DFT results

According to GGA-PBEsol, N substituting for O in alpha-quartz SiO2 (P3221) (1 in 18) has a calculated widest gap near the Fermi level of 4.088 eV and a calculated gap between filled and empty levels of 0.745 eV. Measurements on undoped SiO2 (quartz, P3121) find a band gap of 9.0 eV (approximate). At the r2SCAN meta-GGA level, a beryllium substitutional on gallium (site 1 of 3) in Ga3In2AsN4 (P1) (1 in 9) shows a calculated widest gap near the Fermi level of 0.447 eV and a calculated gap between filled and empty levels of 0.060 eV. According to r2SCAN meta-GGA, a tantalum substitutional on zirconium in ZrO2 (P42/nmc) (25% Ta) has a calculated widest gap near the Fermi level of 3.762 eV and a calculated gap between filled and empty levels of 0.000 eV. Experimentally, undoped ZrO2 (tetragonal, P42/nmc) has a band gap of 5.8 eV. At the PBE0 level, Hf4Ti2SiGeO16 (P-4m2) shows a calculated widest gap near the Fermi level of 6.404 eV and a calculated gap between filled and empty levels of 6.404 eV. According to DFT-LDA, Ge substituting for Ga in Sc3GaN4 (R-3m) (1 in 4) has a calculated widest gap near the Fermi level of 0.337 eV and a calculated gap between filled and empty levels of 0.000 eV. At the GGA-PBE level, a neutral Ge vacancy in Ge2SiN4 (I-42d) (28-atom cell) shows a calculated widest gap near the Fermi level of 1.820 eV and a calculated gap between filled and empty levels of 0.000 eV. According to HSE06 hybrid DFT, a neutral oxygen-site vacancy (next to 4 Mg and 2 Zn) in ordered Mg0.75Zn0.25O (Pm-3m) (32-atom cell) has a calculated widest gap near the Fermi level of 3.147 eV and a calculated gap between filled and empty levels of 3.147 eV. According to HSE06@PBE, a silver substitutional on silicon in ordered Ge0.5Si0.5O2 (P21/c) (1 in 6) has a calculated widest gap near the Fermi level of 2.384 eV, a calculated gap between filled and empty levels of 1.551 eV, a net spin moment of the cell of 1 μB and a largest spin moment on one atom of 0.382 μB. At the PBEsol+D3 level, a carbon substitutional on nitrogen (next to 2 Al and 2 Ga) in Al2GaN3 (P2) (1 in 12) shows a calculated widest gap near the Fermi level of 2.514 eV and a calculated gap between filled and empty levels of 0.000 eV. When Al2GaN3 (alloy, P63mc) is measured, the band gap is 4.87 eV (film, optical transmittance and reflectance). According to PBE0@PBE, HfZrSi2O8 (I-4m2) has a calculated widest gap near the Fermi level of 7.564 eV and a calculated gap between filled and empty levels of 7.564 eV. According to r2SCAN meta-GGA, a neutral oxygen-site vacancy (site 2 of 3) in Al2O3 (R3m) (35-atom cell) has a calculated widest gap near the Fermi level of 3.746 eV and a calculated gap between filled and empty levels of 3.746 eV. In the lab, undoped Al2O3 (phase not stated) shows a band gap of 8.7 eV (approximate value). According to r2SCAN meta-GGA, a chlorine substitutional on sulfur (site 1 of 4) in Zn3Cd3S4Se2 (P3m1) (1 in 12) has a calculated widest gap near the Fermi level of 1.422 eV and a calculated gap between filled and empty levels of 0.000 eV. According to PBEsol+D3(BJ), SrH4O3 (Pmc21) has a calculated widest gap near the Fermi level of 4.337 eV and a calculated gap between filled and empty levels of 4.337 eV. According to DFT-LDA, a carbon substitutional on nitrogen (site 3 of 6) in AlB5N6 (Cm) (1 in 24) has a calculated widest gap near the Fermi level of 4.274 eV and a calculated gap between filled and empty levels of 0.000 eV. At the rVV10 level, a zinc substitutional on scandium in Ge2Sc2Te5 (P-3m1) (1 in 8) shows a calculated widest gap near the Fermi level of 0.568 eV and a calculated gap between filled and empty levels of 0.000 eV. According to vdW-DF-C09, ZnSiN2 (R3m) has a calculated widest gap near the Fermi level of 0.799 eV and a calculated gap between filled and empty levels of 0.799 eV. According to PBEsol+D3(BJ), ordered Ge0.75Si0.25O2 (Cmmm) has a calculated widest gap near the Fermi level of 2.136 eV and a calculated gap between filled and empty levels of 2.136 eV. At the HSE06@PBE level, Hf2Pt2S7Se (P1) shows a calculated widest gap near the Fermi level of 1.188 eV and a calculated gap between filled and empty levels of 1.188 eV. At the r2SCAN meta-GGA level, an indium substitutional on cadmium in ordered Mg0.75Cd0.25S (R3m) (under -1.5% of biaxial strain in the (111) plane, 1 in 4) shows a calculated widest gap near the Fermi level of 2.580 eV and a calculated gap between filled and empty levels of 0.000 eV. According to HSE06@PBE, a neutral sulfur-site vacancy (site 3 of 4) in ordered Mo0.75W0.25S2 (Imm2) (24-atom cell) has a calculated widest gap near the Fermi level of 0.783 eV and a calculated gap between filled and empty levels of 0.783 eV. According to HSEsol, In2Sc2Cd2O7N (R3m) (far pair) (remark: doubtful) has a calculated widest gap near the Fermi level of 0.361 eV. At the HSE06@PBE level, neutral antisite phosphorus on the aluminum sublattice (next to 1 P and 3 Sb) in ordered AlP0.5Sb0.5 (R3m) (28-atom cell) (remark: doubtful) shows a calculated widest gap near the Fermi level of 0.636 eV. At the PBE+D3(BJ) level, S substituting for P (3-fold site) in GaB3N2P2 (Cm) (1 in 8) shows a calculated widest gap near the Fermi level of 0.455 eV and a calculated gap between filled and empty levels of 0.000 eV. According to rev-vdW-DF2, PtK2C2 (P-3m1) has a calculated widest gap near the Fermi level of 0.899 eV and a calculated gap between filled and empty levels of 0.899 eV. At the GGA-PBEsol level, a neutral nitrogen-site vacancy (next to 1 Ge and 2 Si) in ordered Ge0.5Si2.5N4 (I-4) (28-atom cell) shows a calculated widest gap near the Fermi level of 1.253 eV and a calculated gap between filled and empty levels of 0.161 eV. According to PBE+D3, NiAs-type MgTe (P63/mmc) has a calculated widest gap near the Fermi level of 0.834 eV and a calculated gap between filled and empty levels of 0.834 eV. Experimentally, MgTe (phase not stated) has a band gap of 3.6 eV. According to GGA-PBE, a neutral antimony-site vacancy in LiSbSe2 (R-3m) (28-atom cell) has a calculated widest gap near the Fermi level of 1.089 eV and a calculated gap between filled and empty levels of 0.000 eV. At the LAK level, a phosphorus substitutional on sulfur in a sheet of InS (25% P) shows a calculated widest gap near the Fermi level of 0.947 eV and a calculated gap between filled and empty levels of 0.229 eV. According to GGA-PBEsol, a sulfur substitutional on bromine (next to 8 Br, 1 Ce and 2 La) in CeLaBr6 (P-6) (16.7% S) (remark: doubtful) has a calculated widest gap near the Fermi level of 1.401 eV. According to r2SCAN meta-GGA, neutral antisite gallium on the aluminum sublattice in ordered Ga0.75Al0.25N (C2/m) (32-atom cell) has a calculated widest gap near the Fermi level of 1.701 eV and a calculated gap between filled and empty levels of 1.701 eV. Experiment gives Ga0.75Al0.25N (alloy) an optical gap of 4.2 eV (film, nanostructure, 10 K, approximate absorption edge, waveguide layer in GaN quantum dot heterostructure, photoluminescence excitation). At the GGA-PBE level, a neutral Li interstitial in Li3AsO4 (Pmn21) (32-atom cell) shows a calculated widest gap near the Fermi level of 4.301 eV and a calculated gap between filled and empty levels of 0.000 eV. At the GGA-PBE level, a neutral silicon-site vacancy (site 3 of 5) in GeSi5 (P2/m) (24-atom cell) (remark: doubtful: the cell, or its vacuum, may be too small for this result) shows a calculated widest gap near the Fermi level of 0.352 eV and a calculated gap between filled and empty levels of 0.352 eV.